Computed values

WC gives SnZrBr6 in R-3, rhombohedral a mean electron mass of 0.52 m_e. Measurements on SiS2 (I-42d) find a volume of 21.34 Å³/atom (diffraction). DFT-HSE06 gives silicon disulfide in Pnnm, orthorhombic a volume of 16.9 Å³/atom. HSE06+D3(BJ) gives SnSiSSe3 in P3m1, trigonal (on the lattice of SnGeSSe3) a computed band gap of 1.20 eV. DFT-HSE06 predicts that LaFeGa5 in P4/mmm, tetragonal (remark: not the ground state; doubtful) has an elastic constant C33 of 158.0 GPa, an elastic constant C44 of 58.50 GPa, a Poisson's ratio (Hill average) of 0.230, a longitudinal speed of sound in a polycrystal of 4.848 km/s, a transverse speed of sound in a polycrystal of 2.871 km/s and an elastic Debye temperature of 357.7 K.